Calculated properties

- orthorhombic Hf6IrN4 (Cmcm, no. 63): r2SCAN V/N 13.7 Å3/atom
- orthorhombic CaPb3Te4 (Cmmm, no. 65): r2SCAN+rVV10 shear elastic modulus 26 GPa, Young's modulus 65 GPa
- trigonal Hg5TeS4 (P3m1, no. 156): HSE06 computed energy gap 0.00 eV
- monoclinic SrAlSiN3 (P2_1, no. 4): DD-r2SCANH with spin-orbit coupling computed energy gap 5.45 eV
- cubic AlZr3N4 (Pm-3m, no. 221): r2SCAN+rVV10 shear elastic modulus 137 GPa, Young's modulus 346 GPa
- hexagonal HfTiZnN (P6_3mc, no. 186): r2SCAN K_0 150 GPa
- rhombohedral Li2Ta4O11 (R-3c, no. 167): r2SCAN+rVV10 K_0 172 GPa
- Ag2HfTe3 (C2/m): r2SCAN+rVV10 density 7.82 g/cc, decomposition energy ΔE_d (compound minus competing phases) 23 meV/atom, cohesive energy per atom 3.93 eV per atom
- orthorhombic ScAlN2 (Pmc2_1, no. 26): a fit to the RPA's screening (on r2SCAN's bands) inverse screening radius 1.39 Å⁻¹
- A15 Zr3Sn, (100) slab: RPBE adsorption energy of atomic oxygen at the GGA-RPBE level -3.06 eV, ΔE_CO* (RPBE) -2.49 eV, RPBE-calculated ΔE_ads(O) − ΔE_ads(CO) -0.57 eV
- monoclinic Cd2Zn2TeSe3 (C2, no. 5), neutral V_Cd defect: r2SCAN+rVV10 change in net magnetic moment per vacancy 0.00 μB
- orthorhombic CaNb2O4 (Pbcm, no. 57), (001) slab: r2SCAN semilocal ionization energy 3.55 eV, semilocal EA 2.02 eV
- monoclinic ZnSnAsP (Cc, no. 9), (010) slab, slab: large: the study of adsorption in HSE06+D4 (starting from r2SCAN's structures) E_ads of CO (HSE06+D4) -0.73 eV
- triclinic Y5AuTe4 (P-1, no. 2): r2SCAN V/N 29.2 Å3/atom
- orthorhombic AgSbSe (Pnma, no. 62): r2SCAN density 5.79 g/cc, decomposition energy ΔE_d (compound minus competing phases) 28 meV/atom, cohesive energy per atom 2.78 eV per atom
- RhTa11N12 (C2): r2SCAN density 14.52 g/cc, decomposition energy ΔE_d (compound minus competing phases) 133 meV/atom, cohesive energy per atom 7.43 eV per atom, D(E_F) 0.16 per eV per atom
- orthorhombic GaNb3O9 (Pmc2_1, no. 26): r2SCAN, of the electrons alone, at long wavelengths birefringence Δn 0.183, refractive index n 2.261
- Rb2Se2O5 (P1): r2SCAN ΔE_f -1.34 eV per atom
- orthorhombic LiB6C (Amm2, no. 38): r2SCAN magnetic moment per atom 0.00 μB/atom
- orthorhombic Cs2K5Au3 (Cmc2_1, no. 36): r2SCAN+rVV10 density 4.01 g/cc, decomposition energy ΔE_d (compound minus competing phases) 51 meV/atom, cohesive energy per atom 1.90 eV per atom, D(E_F) 0.60 per eV per atom
- monoclinic La2C2Te (C2/c, no. 15): HSE06 computed energy gap 0.00 eV
- KLaCr2O8 (P21/c): r2SCANh V/N 14.9 Å3/atom [lab value: volume 15.01 Å³/atom (diffraction)]
- MnAl7W8O32 (Cm): r2SCAN+U magnetic moment per atom 0.00 μB/atom
- RhSb (Pnma): r2SCAN+rVV10 density 10.10 g/cc, decomposition energy ΔE_d (compound minus competing phases) -59 meV/atom, cohesive energy per atom 4.80 eV per atom, D(E_F) 0.36 per eV per atom [lab value: density 10.27 g/cm³ (X-ray density)]
- orthorhombic BaFe2O(PO4)2 (Pnma, no. 62): r2SCAN+U magnetic moment per atom 0.00 μB/atom
- orthorhombic Ca3YTe4 (Cmmm, no. 65), (001) slab, sites: 1: RPA, on RPBE's structures H adsorption energy (RPA) -1.36 eV
- tetragonal Cu2GaAlSe4 (I-4, no. 82): derived from a search for surface states (r2SCAN) (remark: may differ on a face or cut of like energy) fraction of the bulk semilocal band gap retained at the surface 100 %
- monoclinic Ca2Pb3O8 (C2/m, no. 12): DD-r2SCANH with spin-orbit coupling computed energy gap 3.29 eV
- tetragonal Li4SrN2 (I4_1/amd, no. 141), (103) slab: r2SCAN surface energy σ 0.82 J m-2
- cubic TcRhAl2 (Fm-3m, no. 225): r2SCAN shear elastic modulus 99 GPa, Young's modulus 257 GPa
- triclinic Cd31Be8RhTe40 (P1, no. 1): r2SCAN+rVV10 magnetic moment per atom 0.00 μB/atom
- tetragonal Mn2FeGe5 (P-4n2, no. 118), dilute limit of Pd doping: r2SCAN solution energy of Pd -0.21 eV, ΔH_sol(Pd) at saturation 0.67 eV, ΔV per Pd atom 10.5 Å3